Crystal & Symmetry & Case & Theory & Remark & Result & lab value \\
\hline
Cd₅S₂Se₂Te & I4̄m2, #119 & - & PET-OMat-S (machine-learned potential) & - & formation energy -0.59 eV per atom & - \\
CuAlI₃Br & Cm, #8 & 1 GPa & PBE+D3(BJ) & doubtful & shortest distance from Cu to its first shell of neighbours 2.665 Å & - \\
CaPbHf2O6 & P4/mmm & - & PBEsol & - & elastic constant C33 371.5 GPa; elastic constant C44 50.56 GPa; Poisson's ratio (Hill average) 0.298; longitudinal speed of sound in a polycrystal 5.829 km/s; transverse speed of sound in a polycrystal 3.127 km/s; elastic Debye temperature 435.4 K & - \\
zirconium diselenide & Fm3̄m, #225 & - & LDA & doubtful: it includes the strain energy of another functional's geometry & energy relative to the P21/c structure 235.7 meV/atom & - \\
MgHgZnTe3 & P3m1 & P3m1 order with 50% unlike pairs & AM05 & doubtful: it includes the strain energy of another functional's geometry & formation energy -0.44 eV per atom & - \\
ordered Cd₀.₅Zn₀.₅S & P4̄m2, #115 & - & GW (G0W0@PBEsol) & doubtful: differences from other cells or methods may come from unequal k-meshes, smearings or other settings & calculated smallest direct gap 2.345 eV & - \\
Ti₃Cr₂N₅ & C2/m, #12 & ε_biax = +1.6% in the (010) plane & r2SCAN & - & net magnetic moment 0.43 μB per atom & - \\
PdNiZn₂ & Pmmm, #47 & - & optB86b-vdW & - & density of states within about 0.2 eV of the Fermi level 0.275 states/eV per atom; mean Fermi velocity 8.084 10⁵ m/s & - \\
ordered Ge₀.₂₅Si₀.₇₅O₂ & Immm, #71 & ε_biax = +0.75% in the (001) plane & PBE & - & calculated band gap 2.94 eV & - \\
Fe₂CoPdNi₄ & Pmmm, #47 & - & optB88-vdW & doubtful: it includes the strain energy of another functional's geometry & formation energy -0.04 eV per atom & - \\
Sr2RuSnO6 & I4/m & at 2.5 GPa & PBEsol & doubtful & largest spin moment on one atom 1.044 μB & - \\
ZrSnS₂Se₂ & - & sheet, uniaxially strained by +2% along a shortest lattice vector & PBEsol & - & energy relative to the unstrained cell 3.098 meV/atom; uniaxial stress, positive in tension 1.247 N/m & - \\
VSeTe & P6̄m2, #187 & ε_biax = -2.4% in the (0001) plane & rev-vdW-DF2 & - & volume 21.8 Å³ per atom & - \\
KGaSe2 & I-42d & +1.6% biaxial strain in the (001) plane & PET-MAD-S 1.6 (machine-learned potential) & - & energy relative to the unstrained cell 2.831 meV/atom; mean in-plane stress, positive in tension 0.968 GPa & - \\
SnSi7C8 & Cm & -3% uniaxial strain along [001] & GFN1-xTB (tight binding) & - & calculated band gap 2.28 eV & - \\
NaLi₃H₈N₄ & C2, #5 & - & PBEsol & - & shortest distance from N to its first shell of neighbours 1.031 Å; longest distance from N to its first shell of neighbours 1.033 Å & - \\
ordered TlBr₀.₅Cl₀.₅ & P4/mmm, #123 & - & PBEsol & - & shear modulus (Hill average) 11.44 GPa; Young's modulus (Hill average) 30.26 GPa; elastic constant C11 43.14 GPa; elastic constant C12 21.97 GPa; elastic constant C13 20.04 GPa & - \\
Ba₂ZrTiO₆ & P4/mmm, #123 & -3% [110] uniaxial strain & r2SCAN & - & energy relative to the unstrained cell 11.71 meV/atom; uniaxial stress, positive in tension -9.449 GPa & - \\
Mg₃Al₂N₄ & C2/c, #15 & +1.2% [100] uniaxial strain & r2SCAN & doubtful & hole mass (harmonic mean over directions) 0.818 m_e & - \\
NbZrO₄ & P4̄m2, #115 & - & PBE & - & lattice constant a 3.594 Å; lattice constant c 5.174 Å; density 6.165 g/cm³; mean distance to the nearest neighbour 2.059 Å; shortest distance from Nb to its first shell of neighbours 2.044 Å; longest distance from Nb to its first shell of neighbours 2.044 Å & - \\
NbWS₂Se₂ & P3m1, #156 & - & r2SCAN+D3(BJ) & - & density 6.939 g/cm³; mean distance to the nearest neighbour 2.489 Å; lattice constant a 3.306 Å; lattice constant c 25.22 Å; mean distance from the Nb site to its 6 nearest neighbours 2.540 Å & - \\
ordered Mg₀.₅Cd₀.₅Te & P3m1, #156 & 4 GPa & PBEsol & without LO-TO splitting & highest zone-center phonon frequency 278 cm⁻¹ & - \\
Pb2SSe & Amm2 & - & PBE & - & mean electron effective mass 0.16 electron masses & - \\
Ta2NbRu3 & P4/mmm & -3% biaxial strain in the (001) plane & PBEsol & - & density of states within about 0.2 eV of the Fermi level 0.892 states/eV per atom & - \\
Pb₂GeSiO₈ & Cmm2, #35 & - & PBEsol & - & volume 11.2 Å³ per atom & - \\
Sc2InGaS6 & R3 & - & PBEsol & - & volume 20.3 Å³ per atom & - \\
ordered Mg₀.₅Zn₀.₅O & Pmn2₁, #31 & - & MACE-MPA-0 (machine-learned potential) & - & volume 12.3 Å³ per atom & - \\
silicon-II & - & +2.4% uniaxial deformation along [110], cell otherwise fixed & r2SCAN & - & lowest optical phonon at the zone centre (negative if imaginary) 127.1 cm⁻¹ & - \\
Hf₂TiN₃ & P3̄m1, #164 & ε_biax = -1.5% in the (0001) plane & CHGNet 0.3.0 (machine-learned potential) & - & energy relative to the unstrained cell 3.362 meV/atom; mean in-plane stress, positive in tension -3.036 GPa & - \\
GeHfO₃ & Pm3̄m, #221 & - & HSEsol & - & calculated band gap 2.43 eV & - \\
2H-tungsten ditelluride & - & - & optB88-vdW & - & calculated band gap 0.88 eV & WTe2 (Pmn21): band gap = 0.07 eV (nanostructure, 1 layer, micro-focus laser ARPES at 30-40 K) \\
Sn₄GeC₃ & P4̄3m, #215 & - & PBE & - & formation energy 0.78 eV per atom & - \\